Computed values

* hexagonal La3AuGa3Ge2 (space group P-62m): DFT-r2SCAN unscreened plasma energy of free electrons 2.83 eV, least unscreened plasma energy over polarisations 2.46 eV, lowest plasmon 13.45 eV, sunlight absorbed by an opaque piece 41 %, daylight through a 10 nm film 17 %, width of hyperbolic range 0.00 eV
* tetragonal Ca2Pd3AuSi4 (space group P-4m2): DFT-r2SCAN unscreened plasma energy of free electrons 5.01 eV, plasmonic quality −ε1/ε2 at 633 nm 0.71, sunlight absorbed by an opaque piece 37 %, daylight through a 10 nm film 44 %, mean interband ε2 from 800 to 2500 nm 27
* monoclinic Ag2AuSn4 (space group C2/m): DFT-r2SCAN unscreened plasma energy of free electrons 6.36 eV, least unscreened plasma energy over polarisations 5.91 eV, lowest plasmon 11.98 eV, plasmonic quality −ε1/ε2 at 633 nm 1.0, sunlight absorbed by an opaque piece 23 %, daylight through a 10 nm film 19 %
* tetragonal La2RhIr4Ge3 (space group P-4m2): DFT-r2SCAN unscreened plasma energy of free electrons 2.45 eV, least unscreened plasma energy over polarisations 1.76 eV, lowest plasmon 15.10 eV, sunlight absorbed by an opaque piece 46 %, daylight through a 10 nm film 28 %, width of hyperbolic range 0.00 eV
* tetragonal SrNiPN (space group P4/nmm): DFT-r2SCAN unscreened plasma energy of free electrons 3.63 eV, least unscreened plasma energy over polarisations 1.75 eV, lowest plasmon 1.67 eV, width of clear window above plasmon 0.12 eV, sunlight absorbed by an opaque piece 59 %, daylight through a 10 nm film 66 %
* tetragonal ordered Ba0.2Ca0.8Mg (space group P4/mmm): DFT-r2SCAN unscreened plasma energy of free electrons 4.31 eV, least unscreened plasma energy over polarisations 3.65 eV, lowest plasmon 9.27 eV, plasmonic quality −ε1/ε2 at 633 nm 0.55, sunlight absorbed by an opaque piece 32 %, daylight through a 10 nm film 40 %
* orthorhombic ZrIrGe (space group Pnma): DFT-r2SCAN unscreened plasma energy of free electrons 2.95 eV, least unscreened plasma energy over polarisations 2.59 eV, lowest plasmon 20.87 eV, sunlight absorbed by an opaque piece 50 %, daylight through a 10 nm film 23 %, width of hyperbolic range 0.00 eV
* tetragonal CaY2Zn3 (space group P4/mmm): DFT-r2SCAN unscreened plasma energy of free electrons 4.03 eV, least unscreened plasma energy over polarisations 3.40 eV, lowest plasmon 12.43 eV, plasmonic quality −ε1/ε2 at 633 nm 0.22, sunlight absorbed by an opaque piece 44 %, daylight through a 10 nm film 34 %
* tetragonal La2NiCuC (space group P4/mmm): DFT-r2SCAN unscreened plasma energy of free electrons 4.30 eV, least unscreened plasma energy over polarisations 3.68 eV, lowest plasmon 7.79 eV, sunlight absorbed by an opaque piece 45 %, daylight through a 10 nm film 30 %, width of hyperbolic range 0.00 eV
* monoclinic La2NiIr (space group P21/m): DFT-r2SCAN unscreened plasma energy of free electrons 4.17 eV, least unscreened plasma energy over polarisations 3.40 eV, lowest plasmon 11.41 eV, plasmonic quality −ε1/ε2 at 633 nm 0.04, sunlight absorbed by an opaque piece 42 %, daylight through a 10 nm film 19 %
* rhombohedral Nb2V3Cr (space group R-3m): DFT-r2SCAN unscreened plasma energy of free electrons 3.15 eV, least unscreened plasma energy over polarisations 2.93 eV, lowest plasmon 10.22 eV, sunlight absorbed by an opaque piece 38 %, daylight through a 10 nm film 11 %, width of hyperbolic range 0.00 eV
* trigonal NiPtSn2 (space group P-3m1): DFT-r2SCAN unscreened plasma energy of free electrons 7.11 eV, least unscreened plasma energy over polarisations 5.26 eV, lowest plasmon 15.28 eV, plasmonic quality −ε1/ε2 at 633 nm 0.38, sunlight absorbed by an opaque piece 35 %, daylight through a 10 nm film 32 %
* trigonal CaY3Mg8 (space group P3m1): DFT-r2SCAN unscreened plasma energy of free electrons 2.87 eV, least unscreened plasma energy over polarisations 2.47 eV, lowest plasmon 10.89 eV, plasmonic quality −ε1/ε2 at 633 nm 0.80, sunlight absorbed by an opaque piece 31 %, daylight through a 10 nm film 40 %
* tetragonal CaYAgZn (space group P4mm): DFT-r2SCAN unscreened plasma energy of free electrons 3.89 eV, least unscreened plasma energy over polarisations 3.33 eV, lowest plasmon 11.52 eV, plasmonic quality −ε1/ε2 at 633 nm 0.68, sunlight absorbed by an opaque piece 37 %, daylight through a 10 nm film 47 %
* tetragonal ScZr4Zn5 (space group P4/mmm): DFT-r2SCAN unscreened plasma energy of free electrons 2.41 eV, least unscreened plasma energy over polarisations 2.03 eV, lowest plasmon 14.91 eV, sunlight absorbed by an opaque piece 46 %, daylight through a 10 nm film 19 %, width of hyperbolic range 0.00 eV
* tetragonal Hf2NiZnN (space group P4/nmm): DFT-r2SCAN unscreened plasma energy of free electrons 4.87 eV, least unscreened plasma energy over polarisations 1.40 eV, lowest plasmon 15.77 eV, plasmonic quality −ε1/ε2 at 633 nm 0.12, sunlight absorbed by an opaque piece 38 %, daylight through a 10 nm film 27 %
* Ho3InN (space group Pm-3m): DFT-r2SCAN unscreened plasma energy of free electrons 3.31 eV, lowest plasmon 0.75 eV, interband onset 1.14 eV, width of clear window above plasmon 0.38 eV, sunlight absorbed by an opaque piece 52 %, daylight through a 10 nm film 19 %
* cubic Ni3VTe4 (space group P-43m): DFT-r2SCAN unscreened plasma energy of free electrons 2.30 eV, lowest plasmon 17.64 eV, sunlight absorbed by an opaque piece 55 %, daylight through a 10 nm film 42 %, mean interband ε2 from 800 to 2500 nm 20
* YCuAuGe2 (space group I-4m2): DFT-r2SCAN unscreened plasma energy of free electrons 4.55 eV, least unscreened plasma energy over polarisations 4.13 eV, lowest plasmon 15.36 eV, interband onset 0.39 eV, plasmonic quality −ε1/ε2 at 633 nm 0.08, sunlight absorbed by an opaque piece 44 %
* Sc2MgRh4In (space group P4/mmm): DFT-r2SCAN unscreened plasma energy of free electrons 4.34 eV, lowest plasmon 12.28 eV, plasmonic quality −ε1/ε2 at 633 nm 0.46, sunlight absorbed by an opaque piece 42 %, daylight through a 10 nm film 36 %, width of hyperbolic range 0.00 eV
* orthorhombic Mg2AuZn3 (space group Fmmm): DFT-r2SCAN unscreened plasma energy of free electrons 7.31 eV, least unscreened plasma energy over polarisations 7.17 eV, lowest plasmon 10.95 eV, plasmonic quality −ε1/ε2 at 633 nm 0.55, sunlight absorbed by an opaque piece 22 %, daylight through a 10 nm film 18 %
* tetragonal Cu3SiO4 (space group I-42m): DFT-r2SCAN unscreened plasma energy of free electrons 0.96 eV, least unscreened plasma energy over polarisations 0.72 eV, sunlight absorbed by an opaque piece 84 %, daylight through a 10 nm film 91 %, mean interband ε2 from 800 to 2500 nm 3.7
* tetragonal Ti4Rh3Ir (space group P4/mmm): DFT-r2SCAN unscreened plasma energy of free electrons 5.33 eV, least unscreened plasma energy over polarisations 4.80 eV, lowest plasmon 11.96 eV, sunlight absorbed by an opaque piece 42 %, daylight through a 10 nm film 21 %, width of hyperbolic range 0.00 eV
* tetragonal ZrSiS (space group P4/nmm): DFT-r2SCAN unscreened plasma energy of free electrons 2.59 eV, least unscreened plasma energy over polarisations 1.07 eV, lowest plasmon 19.93 eV, sunlight absorbed by an opaque piece 54 %, daylight through a 10 nm film 29 %, width of hyperbolic range 0.34 eV; vs lab value: plasma energy = 3.17 eV (in the basal plane, 295 K, polarised reflectivity)
* rock-salt LuS (space group Fm-3m): DFT-r2SCAN unscreened plasma energy of free electrons 7.40 eV, lowest plasmon 3.22 eV, width of clear window above plasmon 0.00 eV, plasmonic quality −ε1/ε2 at 633 nm 4.2, sunlight absorbed by an opaque piece 19 %, daylight through a 10 nm film 72 %
* trigonal Sc3PdPt2 (space group P-3m1): DFT-r2SCAN unscreened plasma energy of free electrons 5.97 eV, lowest plasmon 11.46 eV, plasmonic quality −ε1/ε2 at 633 nm 0.82, sunlight absorbed by an opaque piece 36 %, daylight through a 10 nm film 53 %, width of hyperbolic range 0.00 eV
* tetragonal La7SiBi2N2 (space group I4/mmm): r²SCAN+rVV10 unscreened plasma energy of free electrons 3.18 eV, least unscreened plasma energy over polarisations 1.53 eV, lowest plasmon 11.35 eV, sunlight absorbed by an opaque piece 55 %, daylight through a 10 nm film 38 %, width of hyperbolic range 0.00 eV
* tetragonal PrCr2Si2C (space group P4/mmm): DFT-r2SCAN unscreened plasma energy of free electrons 2.33 eV, least unscreened plasma energy over polarisations 2.14 eV, lowest plasmon 16.96 eV, sunlight absorbed by an opaque piece 48 %, daylight through a 10 nm film 24 %, width of hyperbolic range 0.00 eV
* Ta6Mo5Sb (space group Immm): DFT-r2SCAN unscreened plasma energy of free electrons 3.23 eV, least unscreened plasma energy over polarisations 3.15 eV, lowest plasmon 22.38 eV, sunlight absorbed by an opaque piece 40 %, daylight through a 10 nm film 15 %, width of hyperbolic range 0.00 eV
* monoclinic Nb2PdSn (space group P21/m): DFT-r2SCAN unscreened plasma energy of free electrons 4.21 eV, least unscreened plasma energy over polarisations 2.50 eV, lowest plasmon 15.80 eV, plasmonic quality −ε1/ε2 at 633 nm 0.12, sunlight absorbed by an opaque piece 37 %, daylight through a 10 nm film 19 %
* tetragonal Ta2NiIr (space group P4/mmm): DFT-r2SCAN unscreened plasma energy of free electrons 6.35 eV, lowest plasmon 15.27 eV, sunlight absorbed by an opaque piece 36 %, daylight through a 10 nm film 14 %, width of hyperbolic range 0.00 eV, mean interband ε2 from 800 to 2500 nm 34
* tetragonal NaNi4P3 (space group P4/mmm): DFT-r2SCAN unscreened plasma energy of free electrons 4.68 eV, least unscreened plasma energy over polarisations 3.39 eV, lowest plasmon 20.04 eV, plasmonic quality −ε1/ε2 at 633 nm 0.56, sunlight absorbed by an opaque piece 41 %, daylight through a 10 nm film 47 %